Task: estimate the rSCAN result for Al2NP in R3m (-4.5% biaxial strain in the (0001) plane).
Answer: cell volume per atom 14 Å³ per atom

Q: What does r²SCAN give for GaAl2P2Sb in #119 (-3.6% axial strain in the [001] direction)?
A: The cell volume per atom is 23 Å³ per atom.

Task: estimate the GGA-PBEsol result for HfTiZnGa in I-4m2.
Answer: C13 105.1 GPa, C33 168.8 GPa, C44 99.67 GPa, ν_VRH 0.307, vL (polycrystal) 4.631 km s⁻¹ and polycrystalline transverse sound velocity 2.443 km s⁻¹

Task: estimate the r²SCAN result for c-boron nitride ((111)-plane biaxial strain: +1%).
Answer: a-axis lattice constant 3.635 Å, density 3.431 g/cm³, mean nearest-neighbour (NN) spacing 1.562 Å, shortest N–X distance (X in the first shell) 1.562 Å, longest N bond length in the first coordination shell 1.578 Å and strain component in the direction normal to (111) -0.159 %
In experiments on BN (zinc blende, F-43m), a = 3.615 Å (high-pressure form). In experiments on unstrained BN (zincblende, F-43m), the density is 3.45 g/cm³ (experimental, not X-ray).

Q: What does HSE give for WMoO6 in #160 (at 4 gigapascals) (remark: doubtful: two programs disagree under PBEsol)?
A: The calculated direct gap Eg,dir is 3.368 eV.

Q: What does Tersoff (force field) give for SiGe9 in I-4m2 (+0.8% uniaxial strain along [110])?
A: The elastic strain energy is 0.512 meV/atom and the uniaxial stress σ (positive in tension) is 0.922 GPa.

Q: What does SOGGA11 give for In2SeMoO8 in #65?
A: The cell volume per atom is 13 Å³ per atom.

Q: What does GGA-PBEsol give for Zn3WN4 in #121 ((100) in-plane biaxial strain of -3%, no out-of-plane cell relaxation)?
A: The calculated direct gap Eg,dir is 2.299 eV.

Q: What does r²SCAN give for YOsH6 in R-3m?
A: The density is 6.938 g/cm³, the mean nearest-neighbour (NN) spacing is 1.787 Å, the a-axis lattice constant is 4.565 Å, the c is 11.35 Å and the mean distance d_avg of the 12 nearest atoms from the Y site is 2.500 Å.

Q: What does HSE give for SrGeBr in R-3m (remark: doubtful: the gap is so narrow that the bands may be inverted)?
A: The CBM effective mass is 0.09 mₑ.

Task: estimate the DD-RSH-CAM result for Cs2RbTlPd2S4 in #8 (+3.38% shear, axes [001] and [010]).
Answer: calculated direct gap Eg,dir 2.792 eV

Task: estimate the r²SCAN+D3(BJ) result for 2H-niobium diselenide ((0001)-plane biaxial strain: +3%).
Answer: strain component in the direction normal to (0001) -1.567 %

Task: estimate the optPBE-vdW result for BaCrNiAs2 in #119 (at 16 gigapascals).
Answer: cell volume per atom 18 Å³ per atom

Q: What does EAM (force field) give for TiPt4 in I4/m?
A: The GH is 50.12 GPa, the polycrystalline Young's modulus (Hill) is 140.5 GPa, the C11 is 293.7 GPa, the C12 is 203.8 GPa, the C13 is 214.4 GPa and the C33 is 279.4 GPa.

Task: estimate the r²SCAN result for RbLaO2 in #160.
Answer: cell volume per atom 20 Å³ per atom
When RbLaO2 (R-3m) is measured, the volume is 19.82 Å³/atom (diffraction).

Task: estimate the PET-OMAD-S (machine-learned potential) result for In3GaAl2N6 in #156 ((0001)-plane biaxial strain: +1.2%).
Answer: lowest optical-branch frequency at the BZ center (negative for an imaginary mode) 53.38 cm⁻¹

Task: estimate the GGA-PBEsol result for MgCd2S3 in #164 ((0001)-plane biaxial strain: +1.5%).
Answer: lowest optical-branch frequency at the BZ center (negative for an imaginary mode) 77.19 cm⁻¹, direction-averaged optical dielectric constant 7.913 and static refractive index n(0) averaged over directions 2.813

Task: estimate the HISS result for B3N2As in P3m1 (at 4 GPa).
Answer: calculated bandgap 0.0 eV

Task: estimate the GGA-PBEsol result for InSeS in #14.
Answer: directionally averaged hole effective mass (harmonic mean) 0.759 mₑ, GH 15.07 GPa, polycrystalline Young's modulus (Hill) 38.73 GPa, ν_VRH 0.285 and vL (polycrystal) 3.204 km s⁻¹

Task: estimate the r²SCAN result for MgFePt2 in #123 (remark: without LO-TO splitting).
Answer: highest-frequency Γ mode without LO–TO splitting 306 cm⁻¹

Q: What does r²SCAN give for NaSrTeI in #160?
A: The average lattice thermal conductivity at 300 K is 0.995 W/mK, the κL perpendicular to c at 300 K is 1.204 W/mK, the lattice contribution to the c-axis thermal conductivity at 300 K is 0.578 W/mK and the isotopically pure lattice thermal conductivity κ_pure at 300 K, averaged over x, y and z is 0.997 W/mK.

Task: estimate the HSE result for RbGaH4 in #216 ((111)-plane biaxial strain: -0.5%).
Answer: calculated direct gap Eg,dir 6.067 eV

Task: estimate the r²SCAN result for Cs2Ga2As2O in #12 (+6.75% shear, axes [100] and [010]) (remark: without LO-TO splitting).
Answer: highest-frequency Γ mode without LO–TO splitting 638 cm⁻¹

Q: What does MACE-MPA-0 (machine-learned potential) give for AlGaAsSb in #9?
A: The GH is 28.75 GPa, the polycrystalline Young's modulus (Hill) is 73.62 GPa, the Γ-point frequency of the computational cell's topmost phonon branch is 313.7 cm⁻¹, the ΔE_mix vs. I-42d Al2AsSb and I-42d Ga2AsSb is -2.697 meV/atom, the ν_VRH is 0.280 and the hardness (Vickers, empirical estimate) is 4.341 GPa.